## LaNiCuGa (R3m)
r²SCAN results
remark: without LO-TO splitting
top optical phonon: 231 cm-1

## K3H2F (I4/mmm)
HSE06 results
remark: without LO-TO splitting
top optical phonon: 734 cm-1

## Cu4As (I4/m), uniaxially strained by -2.4% along [110]
PBEsol results
remark: without LO-TO splitting
top optical phonon: 216 cm-1

## HfTi2C3 (P3m1)
MACE-MPA-0 (machine-learned potential) results
remark: doubtful; without LO-TO splitting
top optical phonon: 648 cm-1

## YZn2Ge (P4/mmm), (001) biaxial strain, ε = +1.6%
PBEsol results
remark: without LO-TO splitting
top optical phonon: 212 cm-1

## Sc6Ga2N (Fm-3m)
PBEsol results
remark: without LO-TO splitting
top optical phonon: 525 cm-1

## SrRuO3 (Imma)
PET-OMat-S (machine-learned potential) results
remark: without LO-TO splitting
top optical phonon: 620 cm-1

## MgCdZn4Te6 (P3m1)
PBEsol results
remark: without LO-TO splitting
top optical phonon: 283 cm-1

## Ba2HfZrO6 (Fm-3m), (001) biaxial strain, ε_∥ = -3%, ε_⊥ = 0
BEEF-vdW results
remark: without LO-TO splitting
top optical phonon: 862 cm-1

## Y2C electride (R-3m), -1.6% biaxial strain in the (0001) plane
LDA results
remark: without LO-TO splitting
top optical phonon: 425 cm-1

## RbIn4I5 (I4/m), (001) biaxial strain, ε = +2.25%
HSE06 results
remark: without LO-TO splitting
top optical phonon: 100 cm-1

## BaSi2 (P4332), -1% biaxial strain in the (111) plane
r²SCAN results
remark: without LO-TO splitting
top optical phonon: 366 cm-1
lab value: BaSi2 (orthorhombic, Pnma): highest zone-centre phonon 486 cm⁻¹ (film, Raman microscopy)

## LiTiRhSn (F-43m)
PET-OMAD-S (machine-learned potential) results
remark: without LO-TO splitting
top optical phonon: 403 cm-1

## Ga4AlBN6 (R3), -1% uniaxial strain along [0001]
r²SCAN results
remark: without LO-TO splitting
top optical phonon: 813 cm-1

## HfRuNiAl (F-43m)
optB86b-vdW results
remark: without LO-TO splitting
top optical phonon: 281 cm-1

## PbS (P21/m), at 3 GPa
HSE06 results
remark: without LO-TO splitting
top optical phonon: 272 cm-1
lab value: PbS (Fm-3m) at ambient pressure: highest zone-centre phonon 65 cm⁻¹ (at 300 K)

## CsWBr6 (R-3m), (0001) biaxial strain, ε = +3%
LDA results
remark: without LO-TO splitting
top optical phonon: 241 cm-1

## NiAs-type IrSb, uniaxially strained by +3.6% along [1-100]
MACE-MPA-0 (machine-learned potential) results
remark: without LO-TO splitting
top optical phonon: 166 cm-1

## CsH2N (P1)
r²SCAN results
remark: without LO-TO splitting
top optical phonon: 3430 cm-1

## GaSiCN (P3m1)
PBEsol results
remark: without LO-TO splitting
top optical phonon: 776 cm-1

## cubic double perovskite Sr2AlNbO6, (110) biaxial strain, ε_∥ = +1%, ε_⊥ = 0
PBEsol results
remark: without LO-TO splitting
top optical phonon: 816 cm-1

## CaCrMnP2 (I-4m2)
MACE-MPA-0 (machine-learned potential) results
remark: doubtful: it relaxed to a cell whose proportions differ from the given one's by over 8%; without LO-TO splitting
top optical phonon: 308 cm-1

## MnCo (Pm-3m), (110) biaxial strain, ε = +1.2%
MEAM (force field) results
remark: without LO-TO splitting
top optical phonon: 232 cm-1

## CaAgZnSi2 (I-4m2), (001) biaxial strain, ε = +1.5%
r²SCAN results
remark: without LO-TO splitting
top optical phonon: 458 cm-1